First-principles data

Task: estimate the PBEsol result for SnO2 (P6222).
Answer: density 3.688 g/cc, avg. NN distance rNN 1.933 angstrom, cell length a 5.978 angstrom, unit cell dimension c 6.578 angstrom and mean Sn-site bond distance (CN = 4) 1.933 angstrom
Measurements on SnO2 (cassiterite, P42/mnm) find a density of 6.99 g/cm³ (pure material).

Q: What does r2SCAN give for Zr2Ir (I4/mcm) ((001) in-plane biaxial strain of +1%, no out-of-plane cell relaxation)?
A: The mean density of states in a window of roughly ±0.2 eV centred on EF is 0.986 states/eV per atom, the strain energy is 4.451 meV/atom and the average in-plane stress (tensile positive) is 3.516 GPa.

Q: What does PBEsol give for Mn2CoPt (P4/mmm) (on the lattice of Mn2CoNi)?
A: The net spin moment is 2.13 μB/atom.

Task: estimate the PBE result for tetragonal rutile vanadium(IV) oxide.
Answer: average volume per atom 10.1 A^3/atom
Experimentally, it has a volume of 9.77 Å³/atom (diffraction).

Task: estimate the revPBE result for YNbO4 (P-4m2).
Answer: calculated bandgap energy 1.66 eV
Measurements on YNbO4 (C2/c) find a band gap of 4.1 eV (powder, absorption edge and luminescence excitation).

Q: What does r2SCAN give for NaAlSiO4 (P63)?
A: The calculated bandgap energy is 4.72 eV.

Q: What does LDA give for CdZnSSe (P3m1) (under biaxial strain of -1.5% in the (0001) plane)?
A: The strain energy is 3.841 meV/atom and the average in-plane stress (tensile positive) is -1.732 GPa.

Q: What does HSEsol give for In3AlGa2P3As3 (P31m)?
A: The calculated lowest direct band-gap energy E_dir is 0.602 eV.